DFT results

compound; space group; experiment; method; result
Li₃FeF₆ (lithium iron fluoride); No. 12; -; HSE06; calculated minimum vertical gap between the valence and conduction bands 5.21 eV
RbAlH₂ (rubidium aluminum hydride); No. 63; -; HSE06; calculated minimum vertical gap between the valence and conduction bands 1.64 eV
NaAgPdBr₆ (sodium silver palladium bromide); No. 146; -; HSE06; calculated minimum vertical gap between the valence and conduction bands 1.33 eV
Na₄LiTlSe₄ (sodium lithium thallium selenide); No. 23; -; HSE06; "calculated minimum vertical gap between the valence and conduction bands 1.91 eV; ρ_calc 3.99 g cm⁻³; energy relative to the most stable decomposition products 8 meV atom⁻¹"
Cs₂SrCaBr₆ (cesium strontium calcium bromide); No. 14; -; HSE06; calculated minimum vertical gap between the valence and conduction bands 5.88 eV
AgZnVS₄ (silver zinc vanadium sulfide); No. 82; -; HSE06; calculated minimum vertical gap between the valence and conduction bands 1.81 eV
Na₃PO₄; No. 114; -; HSE06; calculated minimum vertical gap between the valence and conduction bands 6.14 eV
Hf2BrCl5; Amm2; -; HSE06; calculated minimum vertical gap between the valence and conduction bands 0.85 eV
Hg3Au2S4; I-42m; -; HSE06; calculated minimum vertical gap between the valence and conduction bands 1.21 eV
Li₃NaSiS₄; No. 41; -; r2SCANh; "calculated minimum vertical gap between the valence and conduction bands 4.93 eV; ρ_calc 1.78 g cm⁻³; energy relative to the most stable decomposition products 17 meV atom⁻¹"
Cs₄Sb₂I₃Cl₉; No. 38; -; HSEsol; "calculated minimum vertical gap between the valence and conduction bands 0.98 eV; calculated band gap with SOC 0.70 eV; ρ_calc 3.82 g cm⁻³; energy relative to the most stable decomposition products 32 meV atom⁻¹"
Tl2AgPTe4; I-42m; -; HSE06; calculated minimum vertical gap between the valence and conduction bands 0.53 eV
BaSr₂Ag₃P₃ (barium strontium silver phosphide); No. 193; -; HSE06; calculated minimum vertical gap between the valence and conduction bands 0.96 eV
Ra₂SrMoO₆ (radium strontium molybdenum oxide); No. 186; -; HSE06; calculated minimum vertical gap between the valence and conduction bands 3.91 eV
CsAlTe₃ (cesium aluminum telluride); No. 14; -; HSE06; calculated minimum vertical gap between the valence and conduction bands 2.23 eV
tetragonal rutile VO₂; -; -; r2SCAN+U; calculated minimum vertical gap between the valence and conduction bands 0.66 eV
Cs2NaTiF6; Fm-3m; -; HSE06; calculated minimum vertical gap between the valence and conduction bands 3.32 eV
LiAg2SbS3; Cc; -; r2SCAN+rVV10; calculated minimum vertical gap between the valence and conduction bands 2.03 eV
LiBi₃O₆ (lithium bismuth oxide); No. 146; -; HSE06; calculated minimum vertical gap between the valence and conduction bands 3.38 eV
tetragonal TaYO₄; No. 88; TaYO4 (C2/c): band gap = 5.0 eV (transmittance); HSE06; calculated minimum vertical gap between the valence and conduction bands 6.36 eV
ThTiF₈ (thorium titanium fluoride); No. 6; -; r2SCAN+rVV10; calculated minimum vertical gap between the valence and conduction bands 3.71 eV
BaB2O3F2; P21; -; HSE06; calculated minimum vertical gap between the valence and conduction bands 8.99 eV
CsAlTiS4; I-4; -; r2SCANh; "calculated minimum vertical gap between the valence and conduction bands 2.94 eV; ρ_calc 2.67 g cm⁻³"
Li₈O₇B₂; No. 15; -; HSE06; calculated minimum vertical gap between the valence and conduction bands 6.25 eV